First-principles data

1. tetragonal Hf2TiSiO8 [I-4m2]: GW (G0W0 from PBEsol) theoretical bandgap 6.2 eV
2. trigonal HfTi2N3 [P-3m1]: LDA theoretical bandgap 0.0 eV
3. rhombohedral RuCo2Ni2Si10 [R3m], -1.5% uniaxial strain parallel to [1-100]: GGA-PBEsol theoretical bandgap 0.0 eV
4. GaAlN2 [P3m1]: HSE06@PBE theoretical bandgap 3.7 eV
5. tetragonal La2AuAgSb4 [P-4m2]: GGA-PBEsol theoretical bandgap 0.0 eV
6. trigonal Cs4BiTaH12 [P-3m1]: GGA-PBE theoretical bandgap 0.0 eV
7. NiAs-type MgTe [P63/mmc]: PBE0@PBE theoretical bandgap 2.1 eV [observed: MgTe (zincblende, F-43m): band gap 3.4 eV (direct, low temperature)]
8. CdCl2 [R-3m], +1% biaxial strain in the (0001) plane: HSE06@PBE theoretical bandgap 4.6 eV [observed: unstrained CdCl2 (R-3m): band gap 6.4 eV (single crystal, near-normal-incidence reflectance)]